LuAlB2O6 (R-3) by HSE -> computed smallest direct gap 7.872 eV, median energy of the optical transitions 14.12 eV
Cd2Pb4I11Br (Pm), lattice fixed to that of Sr2Pb4I11Br by rVV10 -> bulk modulus 11 GPa
YPd6Sb (P4/mmm), ε = +2.4% along [001], all other strain components zero by PET-MAD-S 1.6 (machine-learned potential) -> energy relative to the unstrained cell 5.573 meV/atom, uniaxial stress, positive in tension 4.374 GPa
TaAg3 (Fm-3m) by GGA-PBEsol -> density of states within about 0.2 eV of the Fermi level 0.422 states/eV per atom, mean Fermi velocity 4.523 10⁵ m/s, shear modulus (Hill average) 34.87 GPa, Young's modulus (Hill average) 97.62 GPa, Poisson's ratio (Hill average) 0.400
MgIn2SeSTe2 (Cm) by HSE -> volume 31.8 Å³ per atom
MnCoCdSi (P4mm), biaxial ε∥ = +2.4%, (100) plane by GGA-PBEsol -> lattice constant c 7.029 Å, density 7.893 g/cm³, mean distance to the nearest neighbour 2.454 Å, shortest distance from Co to its first shell of neighbours 2.306 Å, longest distance from Co to its first shell of neighbours 2.306 Å, strain normal to the (100) plane -1.293 %
CoFePdNi (P2/m) by r²SCAN (remark: doubtful: the cell isn't fully relaxed) -> magnetic moment 1.53 μB per atom; vs experimental value: Fe0.25Co0.25Ni0.25Pd0.25 (alloy, Fm-3m): saturation moment per atom = 1.458 μB (50 K, isothermal magnetization curve)
Pt2Pd3Cu (P4/mmm) by GGA-PBEsol -> volume 14.2 Å³ per atom